Simulation summary

Experiment gives GeTe (R3m) an electron affinity of 4.2 eV (2e+20 carriers per cm³, from Al-Al2O3-GeTe junction, tunnelling). DFT (PBE) predicts that the (11-20) facet of α-germanium(II) telluride (8.4 Å thick) has an E_vac − E_CBM of 4.1 eV.

Measurements on Ta2O5 (phase not stated) find an electron affinity of 3.3 eV. DFT (PBEsol) predicts that the (0 1 0) facet of orthorhombic ditantalum pentoxide (Ta2O5) (Cmmm) (6.6 Å thick) has an E_vac − E_CBM of 3.8 eV.

DFT (PBE) gives the (0 0 1) facet of rocksalt lithium chloride (15.4 Å thick) an E_vac − E_CBM of 1.2 eV.

DFT (r2SCAN) gives Va_Se⁰ in a sheet of WSeTe (36-atom supercell) an E_vac − E_CBM of 3.8 eV.

In the lab, the (10-10) surface of GaN (P63mc) shows an electron affinity of 4.06 eV ((10-10) face, scanning tunnelling spectroscopy in vacuum). HSE06@PBE gives the (10-10) surface of wurtzite GaN (P63mc) (5.5 Å film) an E_vac − E_CBM of 3.5 eV.

PW91 gives a 2D form of WPBr (remark: doubtful) an E_vac − E_CBM of 2.9 eV.

LAK predicts that the (1 0 0) facet of orthorhombic ordered In0.5Ga0.5S (Pmn2_1) (7.6 Å thick) has an E_vac − E_CBM of 4.4 eV.

revPBE+D3(BJ) gives the (11-20) facet of CuPt-ordered Ga0.5Al0.5As (6.0 Å thick) an E_vac − E_CBM of 4.7 eV.

Measurements on BN (cubic, F-43m) find an electron affinity of -0.3 eV. DFT-LDA predicts that a 2D form of orthorhombic boron nitride (BN) (Fmm2) (2 ML) has an E_vac − E_CBM of 2.1 eV.

HSEsol predicts that the (0 1 0) facet of orthorhombic ordered Na0.5Li0.5H2N (Fdd2) (10.5 Å thick) has an E_vac − E_CBM of 1.4 eV.

When BaS (cubic, Fm-3m) is measured, the electron affinity is 0.84 eV (800 K). DFT (r2SCAN) gives the (11-20) facet of hexagonal barium monosulfide (BaS) (P6_3/mmc) (6.6 Å thick) an E_vac − E_CBM of 2.1 eV.

hybrid DFT (HSE06) gives the (11-20) surface of SiGe (P-3m1) (4.0 Å film, hydrogen-capped) an E_vac − E_CBM of 2.5 eV.